Compound; Symmetry; System; observed; Theory; Remark; Result
RbAlTe2; I4/mcm; -; -; a fit to the RPA's screening (on r2SCAN's bands); -; inverse range of the screening 1.15 Å⁻¹
trigonal Te₉S; P3₁21, #152; -; -; HSE06; -; calculated band gap 1.06 eV
orthorhombic Pt₃NiO₄; Fmmm, #69; -; -; r2SCAN+U; -; bulk modulus 188 GPa
LiCoO2; Pnma; -; LiCoO2 (R-3m): volume = 8.04 Å³/atom (298 K, diffraction); r2SCAN; -; volume 7.6 Å³/atom
Li3La5Ti6Nb2O26; P2; (001) surface, another cut; -; r2SCAN; may be polar; surface energy 1.28 J/m2
Ba2Ge3O8; P-3; (01-11) surface; -; r2SCAN; -; surface energy 0.53 J/m2
monoclinic BaS₂; C2/c, #15; -; BaS2 (C2/c): band gap = 2.72 eV (nanostructure, diffuse reflectance); HSE06; -; calculated band gap 2.72 eV
monoclinic NiCoSi; C2/m, #12; -; -; r2SCAN; -; energy of formation -0.35 eV/atom
CaN2; I4/mmm; -; -; r2SCAN; -; energy of formation -0.65 eV/atom
Sb2SeS2; Pnma; carriers: electrons; -; HSE06 with spin-orbit coupling where it matters, over all directions; -; mean electron mass 0.41 m_e
orthorhombic Zn₂MgCaO₄; Cmc2₁, #36; -; -; HSE06; -; calculated band gap 3.71 eV
orthorhombic InCa₂; Pnma, #62; -; -; r2SCAN, from the Fermi surface; -; mean plasma frequency 1.88 eV